formula  symmetry  case  method  volume [Å³ per atom]  observed
ordered Ge0.3125Si0.6875  Pm  -  GGA-PBE  21.3  -
HfTiZr2O8  P-42m  -3% uniaxial strain along [001]  optB88-vdW  10.8  -
L12 ScGa3  Pm-3m  -  AM05  16.6  volume 17.17 Å³/atom (diffraction)
ordered In0.5Al0.5N  Cm  +3.6% uniaxial strain along [010]  GGA-PBE  13.4  -
zirconium(IV) selenide (ZrSe2)  P-3m1  -  PBE+D3(BJ)  24.3  -
TaAlF5  Immm  -  PBE+D3(BJ)  13.5  -
cubic dimagnesium germanide  -  -  DFT-LDA  21.1  -
sodium bismuth disulfide (NaBiS2)  R-3m  +0.75% biaxial strain in the (0001) plane  DFT-LDA  23.1  -
NiCo5Pd2  P3m1  -  DFT-LDA  11.2  -
LiNaClBr  R3m  +1.5% biaxial strain in the (0001) plane  GGA-PBE  22.5  -
ordered Ge0.5Si0.5O2  I-4  -3% biaxial strain in the (001) plane  CHGNet 0.3.0 (machine-learned potential)  15.2  -
ordered Ga0.75Al0.25As  Cm  -0.5% biaxial strain in the (001) plane  GGA-PBEsol  22.6  -
TiNi4As2  P42/mnm  +1.5% uniaxial strain along [110]  GGA-PBEsol  12.6  -
Cs2ZnSeSO6  R-3m  -0.5% biaxial strain in the (0001) plane  DFT-LDA  15.7  -
WN  P63mc  -  GGA-PBEsol  11.5  WN (P-6m2): volume 10.23 Å³/atom (diffraction)
TiTaAl2  Pmmm  -  GGA-PBEsol  16.0  -
In3GaAs2Sb2  Cm  +1.2% biaxial strain in the (010) plane  PET-OMat-S (machine-learned potential)  31.9  -
rocksalt scandium monosulphide  Fm-3m  -  MACE-MPA-0 (machine-learned potential)  17.6  volume 17.23 Å³/atom (diffraction)
Na3PdMnO4  Cmcm  -  PBE+U  15.1  -
ordered Li0.5Na0.5O  P4/mmm  -  SevenNet-0 (machine-learned potential)  12.0  -
fcc palladium  -  -  EAM (force field)  14.7  volume 14.71 Å³/atom (diffraction)
gold (Au)  Fm-3m  at 2 GPa  GGA-PBEsol  16.8  Au (Fm-3m) at ambient pressure: volume 16.88 Å³/atom (293 K, diffraction)
W3MoS2Se6  P3m1  -0.8% biaxial strain in the (0001) plane  GFN1-xTB (tight binding)  18.2  -
ordered In0.5Al1.5O3  Cm  -  r²SCAN  10.5  -